First-principles data

In the lab, GaSe (P63/mmc) shows a band gap of 2.0 eV. We ran GW (G₀W₀@PBE) on β-GaSe (space group P63/mmc) and found that its computed bandgap is 1.67 eV.

In the lab, AlAs (F-43m) shows a band gap of 2.2 eV (298 K). We ran DFT-r2SCAN on cubic AlAs and found that its computed bandgap is 1.82 eV.

Experiment gives (In0.25Ga0.75)2O3 (alloy) a band gap of 4.55 eV (film). We ran DFT-PBE on Ga3InO6 (space group R-3) (R-3 atomic arrangement with 50% mixed pairs) and found that its computed bandgap is 1.80 eV.

When AlCu2InO4 (space group C2/m) (uniaxial [100] strain of +1%, laterally clamped) is calculated with r2SCAN+D3(BJ), the computed bandgap is 1.23 eV.

We ran DFT-r2SCAN on Al3As3In2P2 (space group R3m) (at 2 GPa) and found that its computed bandgap is 1.19 eV.

When cubic O3SrZr (at 2.5 GPa) is calculated with GW (G₀W₀@PBE), the computed bandgap is 4.93 eV.

We ran HSEsol on Cl3NbO (space group P42/mnm) (at 1.5 GPa) and found that its computed bandgap is 3.46 eV.

We ran revTPSS on gamma-TiCu (space group P4/nmm) (+0.75% uniaxial strain along [110]) and found that its computed bandgap is 0.00 eV.

We ran LAK on IrNiSi4 (space group R-3m) (at 2.5 GPa) and found that its computed bandgap is 0.00 eV.

We ran HSEsol on TaNb2VO10 (space group Pm) (+2% uniaxial strain along [010]) and found that its computed bandgap is 2.80 eV.

We ran DFT-PBE on In8N5P3 (space group P3m1) ((0001) in-plane biaxial strain of +3%) and found that its computed bandgap is 0.00 eV.

We ran PBE0 on PtSe8Sn2Zr (space group C2/m) and found that its computed bandgap is 1.38 eV.

In experiments on unstrained KTa0.5Nb0.5O3 (alloy), the band gap is 3.6 eV. When K2TaNbO6 (space group P4mm) (+1.5% uniaxial strain along [100]) is calculated with GW (G₀W₀@PBE), the computed bandgap is 2.58 eV.

When a sheet of STe3W2 (biaxial in-plane strain ε = -1.5%) is calculated with PW91, the computed bandgap is 1.29 eV.

We ran DFT-PBEsol on a sheet of PtSe2 and found that its computed bandgap is 1.36 eV.

In experiments on O4SiZr (body-centred tetragonal, I41/amd) at ambient pressure, the band gap is 6.5 eV (approximate experimental value). When O4SiZr (space group P21/c) (at 3 GPa) is calculated with PBE0@PBE, the computed bandgap is 5.47 eV.

When Al2GaP3 (space group Cmc21) (Cmc21 atomic arrangement with 33% mixed pairs) is calculated with HSE06@PBE, the computed bandgap is 2.48 eV.

We ran DFT (LDA) on Cl16Ga4Hg11P4 (space group C2/m) (+2% axial strain in the [001] direction) and found that its computed bandgap is 2.04 eV.

We ran PBE0@PBE on ClCs4F2I (space group P4/mbm) and found that its computed bandgap is 5.85 eV.

When Ge3N8SiSn2 (space group C2/m) (-0.8% axial strain in the [100] direction) is calculated with HSE06@PBE, the computed bandgap is 2.08 eV.

We ran DFT-PBEsol on HfTiSe4 (space group R-3m) (at 6 GPa) and found that its computed bandgap is 0.00 eV.

When AlAs4In4P (space group Cm) ((010) in-plane biaxial strain of -2%) is calculated with mBJ, the computed bandgap is 1.17 eV.

As measured, Ga0.5In0.5Sb (alloy, F-43m) has a band gap of 0.34 eV. We ran WC on InGaSb2 (space group Cm) and found that its computed bandgap is 0.00 eV.

Measurements on unstrained Ba2O6TiZr (alloy, Pm-3m) find a band gap of 3.3 eV (diffuse reflectance). When Ba2O6TiZr (space group P4mm) (at the lattice parameters of Pb2ZrTiO6) is calculated with DFT-PBEsol, the computed bandgap is 1.93 eV.

We ran DFT-r2SCAN on Al6NbW (space group P4/mmm) (at 4 GPa) and found that its computed bandgap is 0.00 eV.

When a sheet of ClGePSn is calculated with HSE03, the computed bandgap is 1.41 eV.

We ran rSCAN on CaH2O2 (space group P-3m1) ((0001) in-plane biaxial strain of -1.5%) and found that its computed bandgap is 5.04 eV.

We ran DFT-PBEsol on AgInNi2 (space group P-6m2) ((0001) in-plane biaxial strain of -1.5%) and found that its computed bandgap is 0.00 eV.

Experimentally, unstrained O2Si (phase not stated) has a band gap of 9.0 eV (indirect). When O2Si (space group P6422) (-1.5% axial strain in the [1-100] direction) is calculated with HSE06@PBE, the computed bandgap is 7.44 eV.

We ran SCAN on Hf2O8TiV (space group Cmm2) and found that its computed bandgap is 0.27 eV.

We ran DFT-r2SCAN on HfNiGe2Si2 (space group C2) (on the lattice of TiNiGe2Si2) and found that its computed bandgap is 0.00 eV.

When Al3InO6 (space group Cm) ((001) in-plane biaxial strain of -1%) is calculated with PBE+D3(BJ), the computed bandgap is 2.87 eV.